formula  space group  case  functional  remark  result  measured
WZrTa2Ge2  I4mm  on the lattice of HfZrTa2Ge2  DFT-LDA  -  density of states within about 0.2 eV of the Fermi level 0.640 states/eV per atom  -
Ti2MoAu  Fm-3m  -  DFT (PBEsol)  -  energy of formation -0.30 eV per atom  -
GaAl₃AsSb₃  No. 160  +3% uniaxial strain along [1-100]  PET-OMat-S+D3(BJ) (machine-learned potential)  without LO-TO splitting  top optical phonon 357 cm⁻¹  -
CsRbGeBr₂Cl₂  No. 107  -  SCAN  doubtful: it includes the strain energy of another functional's geometry  energy of mixing from CsRbGeBr4 and CsRbGeCl4 in the I4mm structure 21.86 meV/atom  -
TiSiC2  P-4m2  -0.5% uniaxial strain along [110]  HSEsol  -  calculated band gap 1.54 eV  -
Ta₂WMoN₄  No. 38  -  rev-vdW-DF2  -  density of states within about 0.2 eV of the Fermi level 0.408 states/eV per atom  -
titanium mononitride  No. 194  started as wurtzite  DFT-LDA  -  volume 10.7 Å³ per atom  TiN (Fm-3m): volume = 9.51 Å³/atom (diffraction)
NaCd₂GaS₄  No. 121  -  PET-MAD-S 1.6 (machine-learned potential)  -  energy of formation -0.99 eV per atom  -
Li4Sr3Ge2N6  C2/m  -  BEEF-vdW  -  volume 13.3 Å³ per atom  volume = 12.94 Å³/atom (diffraction)
CaYSeS  No. 160  +3.6% shear strain between [0001] and [1-100]  r2SCAN meta-GGA  -  lowest optical phonon at the zone centre (negative if imaginary) 147.5 cm⁻¹  -
indium monosulfide  No. 58  +1% biaxial strain in the (100) plane  r2SCAN meta-GGA  without LO-TO splitting  top optical phonon 333 cm⁻¹  unstrained InS (Pnnm): highest zone-centre phonon = 317.6 cm⁻¹ (single crystal, 300 K, Raman scattering)
Sn₃BiSbSe₆  No. 149  -  PET-OMAD-S (machine-learned potential)  -  volume 28.1 Å³ per atom  -
NbW  No. 227  -  rMS-RPBEl  -  density of states within about 0.2 eV of the Fermi level 0.629 states/eV per atom; mean Fermi velocity 7.549 10⁵ m/s; energy relative to the Cmmm structure -20.13 meV/atom  -
ZrAuAg₂  No. 119  -  EAM (force field)  doubtful: it relaxed to a cell whose proportions differ from the given one's by over 8%  volume 18.6 Å³ per atom  -
ZrTi₂S₃H₃Br₃  No. 8  -  DFT-LDA  -  energy of mixing from ZrSHBr and TiSHBr in the R3m structure 12.66 meV/atom  -
Ca₂Ga₃  No. 71  -  SOGGA  -  density of states within about 0.2 eV of the Fermi level 0.564 states/eV per atom  -
MgInBr₂Cl  No. 123  +3% uniaxial strain along [110]  HSE06 hybrid DFT  -  calculated smallest direct gap 3.536 eV; energy relative to the unstrained cell 2.808 meV/atom; uniaxial stress, positive in tension 1.055 GPa  -
tetragonal yttrium niobate  -  -  N12-SX  -  calculated band gap 5.75 eV  YNbO4 (C2/c): band gap = 4.1 eV (powder, absorption edge and luminescence excitation)
CdI2-type silicon disulfide  No. 164  +1% uniaxial strain along [11-20]  r²SCAN+D3(BJ)  -  energy relative to the unstrained cell 1.097 meV/atom; uniaxial stress, positive in tension 1.989 GPa  -
YInSc₂B₂N₆  No. 8  -  r2SCAN meta-GGA  without LO-TO splitting  top optical phonon 1400 cm⁻¹  -
CaReF₆  No. 166  on the lattice of SrReF6  HSE06 hybrid DFT  without LO-TO splitting  top optical phonon 607 cm⁻¹  -
Sr₃NF₃  No. 11  -  r2SCAN meta-GGA  -  energy of formation -2.97 eV per atom  -
Cd₂GaBiO₆  No. 146  -  PBE0+SOC  -  bulk modulus 159 GPa  -
Cs₆B₂SO₅  No. 6  -  r²SCAN+D3(BJ)  doubtful  hole mass (harmonic mean over directions) 7.125 m_e  -